First-principles data

formula  space group  system  measured  method  result
tetragonal In4As3Se  No. 121  -  -  r2SCAN+rVV10  total magnetic moment per atom 0.0 μB per atom
W4FeB4  C2/m  -  -  r2SCAN meta-GGA  E_form -0.4 eV/atom
Be3MoN4  P-43m  -  -  HSE06 hybrid DFT  calculated VBM–CBM gap 3.9 eV
Zr5BSb3  P63/mcm  -  -  DFT (PBEsol)  line resistivity at 8 nm linewidth and 300 K (square cross-section) 39.7 μΩ·cm
orthorhombic TaAsSe  No. 71  -  -  r2SCAN+rVV10  total magnetic moment per atom 0.0 μB per atom
cubic IrSbTe  No. 198  temperature: 300  -  r2SCAN meta-GGA  κL along c at 300 K (r2SCAN-BTE) 17.75 W/m·K
orthorhombic Li2MnSi2O6  No. 43  -  -  r2SCAN+U  percentage of the positive CTE contribution offset by negative-Grüneisen modes at 300 K (r2SCAN+U) 6 %; average linear thermal expansion coefficient at 300 K from r2SCAN+U in the full quasi-harmonic approximation 8.2 ppm/°C
orthorhombic Ba2Ga2GeP2N8  No. 31  -  -  r2SCAN+rVV10, without spin-orbit coupling, at 300 K  conduction-band density of states effective mass 0.44 m_0; hole DOS mass 3.55 m_0
orthorhombic V3SiC  No. 63  spin-orbit: if heavy  -  r2SCAN with the coupling to phonons  electronic heat capacity coefficient calculated with r2SCAN, after any correction for spin-orbit interaction 9.49 mJ/(mol K²)
monoclinic SnGe4Te5  No. 8  -  -  HSE06 hybrid DFT  calculated min. direct gap 0.74 eV
La2W3O12  C2/c  -  -  r2SCAN+U  volume per atom 15 Å³/atom
LiGeNbO5  P21/c  (110) surface  -  r2SCAN+rVV10  E_surf 1.0 J m-2
AcTa7O19  P1  temperature: 300  -  r2SCAN meta-GGA  κL along c at 300 K (r2SCAN-BTE) 2.31 W/m·K
tetragonal ThNiCuSi2  No. 119  (112) surface, NSP calculation  -  DFT (PBEsol)  vacuum work function 4.2 eV
FePdSi  P-62m  -  -  r2SCAN meta-GGA  calculated VBM–CBM gap 0.0 eV
monoclinic copper pyrovanadate  No. 14  -  Cu2V2O7 (Fdd2): volume 12.71 Å³/atom (diffraction)  r2SCAN+U  volume per atom 12 Å³/atom
monoclinic Be3TeSe2  No. 9  -  -  r2SCAN+rVV10  shear modulus G 51 GPa; E 125 GPa
tetragonal YNiZnSi2  No. 119  -  -  DFT (PBEsol)  shear modulus G 79 GPa; E 198 GPa
orthorhombic K2NaTeSe2Cl  No. 38  (111) surface  -  r2SCAN+rVV10  E_surf 0.3 J m-2
monoclinic tin arsenide  No. 12  -  -  HSE06 hybrid DFT  E_form -0.1 eV/atom
rhombohedral Ti2CN  No. 166  (10-14) surface  -  r2SCAN meta-GGA  E_surf 1.6 J m-2
CoPdCu2  P-6m2  -  -  r2SCAN meta-GGA  ρ 9.76 g/cm³; energy above the convex hull of competing phases 156 meV/atom; cohesive energy per atom 4.08 eV/atom; density of states at the Fermi energy 0.44 per eV per atom
NaTaSe2  P63/mmc  -  -  HSE06 hybrid DFT  volume per atom 20 Å³/atom
La5Mg  P4/mmm  -  -  DFT (PBEsol)  ρ 6.12 g/cm³; energy above the convex hull of competing phases 9 meV/atom; density of states at the Fermi energy 1.40 per eV per atom